{"compound": "LiAg2O3", "space_group": "Pmmn", "method": "r2SCAN", "shear modulus of elasticity [GPa]": 32, "Young's modulus E [GPa]": 86}
{"compound": "tetragonal In₂P₃N₇", "space_group": "P4̄2₁m, No. 113", "method": "r2SCAN", "shear modulus of elasticity [GPa]": 86, "Young's modulus E [GPa]": 226}
{"compound": "orthorhombic TlPdTe", "space_group": "Pnma, No. 62", "method": "r2SCAN", "shear modulus of elasticity [GPa]": 13, "Young's modulus E [GPa]": 36}
{"compound": "BaLa2Au2ZnSb4", "space_group": "I-42d", "method": "r2SCAN+rVV10", "shear modulus of elasticity [GPa]": 34, "Young's modulus E [GPa]": 87}
{"compound": "tetragonal W₅Cu₂Al₁₃", "space_group": "I4/m, No. 87", "method": "r2SCAN", "shear modulus of elasticity [GPa]": 106, "Young's modulus E [GPa]": 263}
{"compound": "tetragonal Sc₃FeCo₈Al₄", "space_group": "I4/mmm, No. 139", "method": "PBEsol", "shear modulus of elasticity [GPa]": 89, "Young's modulus E [GPa]": 228}
{"compound": "cubic La₃Pd₈Sb₄", "space_group": "Fm3̄m, No. 225", "method": "r2SCAN", "shear modulus of elasticity [GPa]": 25, "Young's modulus E [GPa]": 70}
{"compound": "tetragonal Ba₂Pd", "space_group": "P4/mmm, No. 123", "method": "PBEsol", "shear modulus of elasticity [GPa]": 11, "Young's modulus E [GPa]": 28}
{"compound": "cubic CaY₃Te₄", "space_group": "Pm3̄m, No. 221", "method": "PBEsol", "shear modulus of elasticity [GPa]": 29, "Young's modulus E [GPa]": 76}
{"compound": "Cs4Cu2HgO4", "space_group": "C2/m", "method": "r2SCAN+U", "shear modulus of elasticity [GPa]": 8, "Young's modulus E [GPa]": 22}
{"compound": "hexagonal LuCuO₂", "space_group": "P6₃/mmc, No. 194", "method": "r2SCAN+U", "shear modulus of elasticity [GPa]": 39, "Young's modulus E [GPa]": 106}
{"compound": "cubic cobalt gallate", "space_group": "Fd3̄m, No. 227", "method": "r2SCAN", "shear modulus of elasticity [GPa]": 80, "Young's modulus E [GPa]": 212}
{"compound": "orthorhombic BiCu₂O₂(AsO₄)", "space_group": "Pnma, No. 62", "method": "r2SCAN+U", "shear modulus of elasticity [GPa]": 43, "Young's modulus E [GPa]": 114}
{"compound": "tetragonal LiSiBS₄", "space_group": "I4̄, No. 82", "method": "r2SCAN", "shear modulus of elasticity [GPa]": 31, "Young's modulus E [GPa]": 76}
{"compound": "tetragonal LiHf₃N₄", "space_group": "I4/mmm, No. 139", "method": "r2SCAN", "shear modulus of elasticity [GPa]": 179, "Young's modulus E [GPa]": 430}
{"compound": "AlVO4", "space_group": "Cmcm", "method": "r2SCAN+U", "shear modulus of elasticity [GPa]": 75.5, "Young's modulus E [GPa]": 188}
{"compound": "monoclinic MnPdO₄", "space_group": "P2₁/c, No. 14", "method": "r2SCAN+U", "shear modulus of elasticity [GPa]": 76, "Young's modulus E [GPa]": 192}
{"compound": "KNiO2", "space_group": "C2/m", "method": "r2SCAN+U", "shear modulus of elasticity [GPa]": 65, "Young's modulus E [GPa]": 161}
{"compound": "monoclinic Ca₂Mg(CO₃)₃", "space_group": "C2, No. 5", "method": "r2SCAN", "shear modulus of elasticity [GPa]": 37, "Young's modulus E [GPa]": 95}
{"compound": "orthorhombic lanthanum tristannide", "space_group": "Cmcm, No. 63", "method": "LDA", "shear modulus of elasticity [GPa]": 36, "Young's modulus E [GPa]": 90, "observed": "LaSn3 (Pm-3m): Young's modulus = 64 GPa (nanoindentation)"}
{"compound": "cubic CaPtSi", "space_group": "P2₁3, No. 198", "method": "r2SCAN", "shear modulus of elasticity [GPa]": 23, "Young's modulus E [GPa]": 64}
{"compound": "vacancy-ordered double perovskite Rb2TiCl6", "space_group": "Fm-3m", "method": "r2SCAN+rVV10", "shear modulus of elasticity [GPa]": 10, "Young's modulus E [GPa]": 26}
{"compound": "ScW3Re", "space_group": "R3m", "method": "r2SCAN", "shear modulus of elasticity [GPa]": 119, "Young's modulus E [GPa]": 309}
{"compound": "rhombohedral HfAl₄C₄", "space_group": "R3m, No. 160", "method": "r2SCAN", "shear modulus of elasticity [GPa]": 82, "Young's modulus E [GPa]": 215}
{"compound": "trigonal CeHfAsO₆", "space_group": "P312, No. 149", "method": "r2SCAN", "shear modulus of elasticity [GPa]": 62, "Young's modulus E [GPa]": 164}
{"compound": "trigonal lithium zirconium nitride", "space_group": "P3̄m1, No. 164", "method": "r2SCAN", "shear modulus of elasticity [GPa]": 122, "Young's modulus E [GPa]": 285}
{"compound": "tetragonal ordered Hg₀.₅Zn₀.₅I₂", "space_group": "I4₁cd, No. 110", "method": "r2SCAN", "shear modulus of elasticity [GPa]": 4, "Young's modulus E [GPa]": 11}
{"compound": "ZrNF", "space_group": "P21/c", "method": "r2SCAN", "shear modulus of elasticity [GPa]": 66, "Young's modulus E [GPa]": 173}
{"compound": "monoclinic K₂BaYSe₃Br", "space_group": "P2₁/m, No. 11", "method": "r2SCAN", "shear modulus of elasticity [GPa]": 19, "Young's modulus E [GPa]": 46}
{"compound": "rhombohedral Na₃Te₂Br", "space_group": "R3̄c, No. 167", "method": "r2SCAN+rVV10", "shear modulus of elasticity [GPa]": 8, "Young's modulus E [GPa]": 23}
{"compound": "PdF2-type nickel fluoride", "space_group": "Pa3̄, No. 205", "method": "r2SCAN", "shear modulus of elasticity [GPa]": 62, "Young's modulus E [GPa]": 163, "observed": "NiF2 (P42/mnm): shear modulus = 45.2 GPa (single crystal, Voigt-Reuss-Hill average of measured single-crystal constants)"}
{"compound": "Cs2Rb3KTa2O8", "space_group": "R3", "method": "r2SCAN", "shear modulus of elasticity [GPa]": 8, "Young's modulus E [GPa]": 21}